DFT results

r²SCAN run on GaAl4P2N3 (C2) finished: volume = 14 Å³ per atom
PBEsol run on Ge₄Lu₂Mn₃Ni (C222) finished: calculated band gap = 0.0 eV
B3PW91 run on I₅InNa₄ (Immm), on the lattice of Na4AgI5 finished: calculated band gap = 3.2 eV
N12 run on HgInAsSe (Cm) finished: volume = 29 Å³ per atom
PET-OMat-S+D3(BJ) (machine-learned potential) run on Bi₂Ca₂Sr (P-3m1) finished: elastic constant C44 = 23.16 GPa, Poisson's ratio (Hill average) = 0.271, longitudinal speed of sound in a polycrystal = 3.068 km/s, transverse speed of sound in a polycrystal = 1.719 km/s, elastic Debye temperature = 171.2 K
r²SCAN run on HfMgPdZr (P4mm) finished: calculated band gap = 0.0 eV
PBEsol+DMFT run on Ba2ZrTiN4 (P4mm) finished: largest lasting moment of a d shell in the paramagnet = 0.051 μB, largest instantaneous moment of a d shell = 1.367 μB
WC run on Heusler AlCo₂Ta, -0.75% uniaxial strain along [110] finished: density of states within about 0.2 eV of the Fermi level = 0.445 states/eV per atom, mean Fermi velocity = 2.869 10⁵ m/s, spin polarisation near the Fermi level = 17.41 %, largest spin moment on one atom = 1.009 μB [experiment: unstrained AlCo2Ta (Fm-3m): ordered moment = 0.75 μB (for Co)]
PBEsol run on Al₄IrNi₂Pt (Pmm2) finished: bulk modulus = 197 GPa
HSE06 run on AlB2-type B₂Zr finished: lowest optical phonon at the zone centre (negative if imaginary) = 469.7 cm⁻¹
PBEsol run on Au₃In (Pmm2) finished: electron-phonon coupling constant λ = 0.452, electrons' mean free path at 300 K = 10.32 nm
PBEsol run on NiAu7 (Fm-3m) finished: resistivity at 300 K = 4 μΩ cm
r²SCAN+rVV10 run on MnGa2S4 (I-4), +3% biaxial strain in the (001) plane finished: largest spin moment on one atom = 4.375 μB, energy relative to the unstrained cell = 5.617 meV/atom, mean in-plane stress, positive in tension = 1.352 GPa
PBEsol run on CdMgS₂ (Pmn2₁), -2.4% uniaxial strain along [001] finished: static dielectric constant = 8
r²SCAN run on K2NiF4-type Ba₂O₄Sn, +4.5% uniaxial strain along [100] finished: lowest optical phonon at the zone centre (negative if imaginary) = 83.30 cm⁻¹, mean lattice thermal conductivity at 300 K = 4.409 W/(m K), lattice thermal conductivity across the c axis at 300 K = 4.619 W/(m K), lattice thermal conductivity along the c axis at 300 K = 3.990 W/(m K), mean lattice thermal conductivity at 300 K with a single isotope of each element = 4.426 W/(m K)
SevenNet-0 (machine-learned potential) run on FK₂O₂Rh (P-3m1) finished: lowest optical phonon at the zone centre (negative if imaginary) = 66.80 cm⁻¹
LDA run on Ba₃Br₂N₄Sr (P1), on the lattice of Ba3SrN4I2 finished: density of states within about 0.2 eV of the Fermi level = 0.472 states/eV per atom
LDA run on As₂NbNiSr (I-4m2) finished: density of states within about 0.2 eV of the Fermi level = 0.824 states/eV per atom
r²SCAN run on HNaSeZn (R-3m), +0.75% biaxial strain in the (11-20) plane finished: lattice constant c = 32.55 Å, density = 3.788 g/cm³, mean distance to the nearest neighbour = 2.108 Å, shortest distance from Se to its first shell of neighbours = 2.484 Å, longest distance from Se to its first shell of neighbours = 2.491 Å, strain normal to the (11-20) plane = -0.420 %
TASK run on zincblende GeSi, +1.2% uniaxial strain along [001] finished: calculated band gap = 1.0 eV [experiment: Si0.5Ge0.5 (alloy, amorphous): optical gap = 1.45 eV (film, hydrogenated a-Si,Ge:H, about 50 at.% Ge, glow discharge, Tauc plot)]
PET-OMAD-S+D3(BJ) (machine-learned potential) run on Cu₂In₂MgS₅ (Cm), +1.5% biaxial strain in the (010) plane finished: volume = 21 Å³ per atom
TM run on GeIn₂MgN₄ (I-42m) finished: mean electron effective mass = 0.11 electron masses
PET-OMat-S+D3(BJ) (machine-learned potential) run on HgSe₂Te₃Zn₄ (R3m), +1.2% uniaxial strain along [11-20] (remark: without LO-TO splitting) finished: highest zone-center phonon frequency = 215 cm⁻¹
r²SCAN run on HgBe3S3Se (R3m), +1% uniaxial strain along [11-20] finished: volume = 18 Å³ per atom
PBEsol run on AgGeHgNaSSe₃ (P1), +2% biaxial strain in the (010) plane, other dimensions held finished: energy relative to the unstrained cell = 4.453 meV/atom, mean in-plane stress, positive in tension = 1.378 GPa
MACE-MPA-0 (machine-learned potential) run on Se₃Sn₂ (P-3m1) (remark: doubtful: it includes the strain energy of another functional's geometry) finished: formation energy = -0.4 eV per atom
HSE06 run on Ga₂In₃P₄Sb (R3m), +1.6% biaxial strain in the (0001) plane finished: energy relative to the unstrained cell = 5.408 meV/atom, mean in-plane stress, positive in tension = 2.089 GPa
HSE06+D3(BJ) run on Br₂Cl₂Pt (P2/m) (remark: doubtful) finished: volume = 24 Å³ per atom
optB86b-vdW run on CNSc₄ (P2/m) (remark: doubtful: it includes the strain energy of another functional's geometry) finished: formation energy = -1.0 eV per atom
r²SCAN run on In₄P₄SeZn (R3m) finished: formation energy = -0.5 eV per atom
MS1 run on chalcopyrite MgP₂Si finished: volume = 21 Å³ per atom [experiment: volume = 20.65 Å³/atom (diffraction)]
r²SCAN+rVV10 run on Ba₂I₆Sn (C2/m) finished: formation energy = -1.8 eV per atom